DFT results

compound & space group & system & theory & remark & result & experiment \\
\hline
L12 Pt3In & Pm-3m & Sb substituting for In, 1 in 8 & r²SCAN & - & lattice constant a 4.017 Å; mean distance from the doped site to its 12 nearest neighbours 2.844 Å; change in volume per atom 0.185 % & - \\
HfGeO$_{4}$ & P4/nbm & $\mathrm{Ti_{Hf}}$ defect, 1/8 substitution & HSE06 & - & calculated widest gap near the Fermi level 3.933 eV; calculated gap between filled and empty levels 3.933 eV & - \\
Ca$_{4}$Sr$_{4}$Ba$_{5}$ & P$\bar{1}$ & $\mathrm{Mg_{Sr}}$ defect, 1/8 substitution & PBEsol & - & substitution energy 0.11 eV & - \\
TaNb6C3N4 & Cm & neutral B interstitial, 42-atom cell, from the pure elements & PBEsol & - & formation energy -1.98 eV & - \\
A15 IrTi$_{3}$ & - & $\mathrm{Zn_{Ti}}$ defect, 16.7% Zn-doped & r²SCAN-L & - & density of states within about 0.4 eV of the Fermi level 1.074 states/eV per atom & - \\
alpha-SrSiO3 & C2/c & Br substituting for O (site 4 of 5), 1 in 18 & r²SCAN & - & calculated widest gap near the Fermi level 2.916 eV; calculated gap between filled and empty levels 1.404 eV & - \\
B3 ZnO & - & $\mathrm{Fe_{Zn}}$ defect, 1/16 substitution & r²SCAN & doubtful: the run may have ended in a false, metastable or unconverged electronic or spin state & substitution energy 0.98 eV & - \\
RhMg$_{2}$Sr & R3m & neutral $\mathrm{V_{Rh}}$ defect, relative to the pure elements, supercell of 32 atoms & r²SCAN & - & formation energy 1.32 eV & - \\
Ti2Nb3Ru5 & C2/m & (100) surface, 19.4 Å film & PBEsol & - & work function 4.03 eV & - \\
L12 Rh$_{3}$Ti & - & $\mathrm{Bi_{Ti}}$ defect, 25% Bi-doped & MS2 & - & density of states within about 0.4 eV of the Fermi level 0.678 states/eV per atom & - \\
Ru$_{4}$YLa & F$\bar{4}$3m & neutral $\mathrm{V_{Ru}}$ defect, relative to the pure elements, supercell of 24 atoms & r²SCAN & - & formation energy 1.20 eV & - \\
Au$_{2}$PtY & I$\bar{4}$m2 & neutral $\mathrm{V_{Au}}$ defect (site 2 of 2), relative to the pure elements, supercell of 36 atoms & r²SCAN+SOC & doubtful: it includes the strain energy of another functional's geometry & formation energy 1.15 eV & - \\
Y$_{2}$Sb & I4/mmm & $\mathrm{Ge_{Sb}}$ defect, 1/10 substitution & PBEsol & - & density of states within about 0.4 eV of the Fermi level 1.037 states/eV per atom & - \\
CaZnGa3 & - & (100) film, about 8 Å thick, with Sr for the outermost Ca & LDA & - & calculated band gap 0.00 eV & - \\
PtMo$_{4}$Ta$_{5}$(110) surface & P4/mmm & slab thickness = 6.8 Å & vdW-DF3-opt2 & - & work function 4.90 eV & - \\
BeGaAlSe4 & I-4 & Pb substituting for Al, 1 in 8 & r²SCAN & - & lattice constant a 5.474 Å; lattice constant c 10.72 Å; mean distance from the doped site to its 4 nearest neighbours 2.751 Å; change in volume per atom 1.941 % & - \\
Zr$_{2}$SO$_{3}$I$_{4}$ & P1 & - & rev-vdW-DF2 & doubtful: it relaxed to a cell whose proportions differ from the given one's by over 8% & energy of mixing from ZrS2I2 and ZrO2I2 in the P-1 structure -34.74 meV/atom & - \\
ScPd6Ga2 & C2/m & - & r²SCAN & - & calculated band gap 0.00 eV & - \\
CaGe2O5 & Pbam & Ga substituting for Ge (5-fold site), 1 in 8 & r²SCAN+rVV10 & - & calculated widest gap near the Fermi level 3.474 eV; calculated gap between filled and empty levels 0.142 eV & - \\
In$_{6}$Co & P4/mmm & - & r²SCAN & - & lattice constant a 4.467 Å; lattice constant c 8.104 Å & - \\
RhNb(110) surface & Pmma & slab thickness = 5.1 Å & r²SCAN & - & mean distance to the nearest neighbour 2.540 Å; distance between the film's outermost nuclei 4.154 Å; shortest distance between two atoms 2.454 Å & - \\
Ag$_{2}$Pd$_{5}$Nb & I4/mmm & $\mathrm{Au_{Pd}}$ defect (next to 4 Ag, 2 Nb and 6 Pd), 1/20 substitution & r²SCAN+D3(BJ)-ATM & - & density of states within about 0.4 eV of the Fermi level 0.452 states/eV per atom & - \\
Mg4Ag3Ga & P4/mmm & In substituting for Mg (8-fold site), 1 in 16 & PBEsol & doubtful & density of states within about 0.4 eV of the Fermi level 0.324 states/eV per atom & - \\
W$_{13}$Nb$_{3}$ & Amm2 & - & r²SCAN & - & density 17.02 g/cm³; mean distance to the nearest neighbour 2.752 Å; lattice constant a 6.382 Å; lattice constant b 9.033 Å; lattice constant c 9.033 Å; mean distance from Nb to its 8 nearest neighbours 2.778 Å & - \\
CuPt$_{7}$ & Fm$\bar{3}$m & - & TASK & - & density of states within about 0.4 eV of the Fermi level 1.075 states/eV per atom & - \\
AgF2 & I4/mcm & - & LDA & doubtful: the gap is so narrow that the bands may be crossed or inverted & calculated smallest direct gap 0.159 eV & AgF2 (alpha-AgF2, Pbca): band gap 2.2 eV (ceramic, spectroscopic ellipsometry) \\
CdI2-type SiS$_{2}$ & - & 2D slab, 1L & r²SCAN+rVV10 & - & mean electron effective mass 0.27 electron masses & - \\
GaFe$_{2}$Mn & Immm & - & HISS & - & density of states within about 0.2 eV of the Fermi level 0.247 states/eV per atom; spin polarisation near the Fermi level -8.26 %; largest spin moment on one atom 3.736 μB & - \\
MnB$_{2}$TiO$_{6}$ & R$\bar{3}$ & $\mathrm{Al_{B}}$ defect, 12.5% Al-doped & HSE06 & - & calculated widest gap near the Fermi level 3.281 eV; calculated gap between filled and empty levels 3.281 eV; net spin moment of the cell 20 μB; largest spin moment on one atom 4.477 μB & - \\
Hf$_{5}$Te$_{4}$ & I4/m & $\mathrm{La_{Hf}}$ defect (12-fold site), 1/15 substitution & HISS & - & density of states within about 0.4 eV of the Fermi level 0.446 states/eV per atom & - \\
Ru$_{2}$W(001) surface & I4$_{1}$/amd & slab thickness = 17.6 Å & HSE06 & - & density of states within about 0.2 eV of the Fermi level 0.579 states/eV per atom & - \\
Ag4In5 & C2/m & - & PBEsol & - & density of states within about 0.4 eV of the Fermi level 0.322 states/eV per atom & - \\